First-principles data

rock-salt titanium carbide [Fm-3m], pressurized to 3 GPa / GFN1-xTB (tight binding) / average volume per atom 9.7 A^3/atom [measured: TiC (Fm-3m) at ambient pressure: volume = 10.13 Å³/atom (diffraction)]
4H-silver [P63/mmc] / GGA-PBEsol / average volume per atom 16.7 A^3/atom [measured: volume = 18.04 Å³/atom (diffraction)]